rVV10 predicts that PF₃ (phosphorus trifluoride) (Ama2, No. 40) (at a pressure of 1 GPa) has a volume of 15.3 Å³/atom.
r²SCAN+SOC gives Pt4Ge4Te3S (R3) a volume of 20.0 Å³/atom.
GFN1-xTB (tight binding) predicts that Pb₄SnSe₅ (R3̄m, No. 166) has a volume of 25.2 Å³/atom.
mBEEF gives ordered SnS₀.₅Te₀.₅ (Cm, No. 8) a volume of 29.2 Å³/atom.
MS2 predicts that InSnAs (F4̄3m, No. 216) has a volume of 27.6 Å³/atom.
DFT-PBEsol gives CaAgAl₄ (F4̄3m, No. 216) a volume of 19.3 Å³/atom.
AM05 gives AlB2-type tantalum diboride a volume of 9.0 Å³/atom. Measurements on it find a volume of 8.90 Å³/atom (diffraction).
MACE-MPA-0+D3(BJ) (machine-learned potential) gives InAlPAs (Pmm2) (-1.2% biaxial strain in the (010) plane) a volume of 23.7 Å³/atom.
HSE06+D3(BJ) predicts that Hf₂TaSe₃Te₃ (P3m1, No. 156) ((0001) plane strained biaxially by -1.5%) has a volume of 23.8 Å³/atom.
PET-OMat-S (machine-learned potential) gives TiPdGe (P6̄2m, No. 189) a volume of 15.9 Å³/atom. As measured, it has a volume of 15.52 Å³/atom (293 K, diffraction).
DFT (LDA) gives Rb₂CsTeH (P4/mmm, No. 123) a volume of 33.5 Å³/atom.
PET-OMat-S (machine-learned potential) gives Ni₅PtCo₂ (I4/mmm, No. 139) a volume of 11.5 Å³/atom.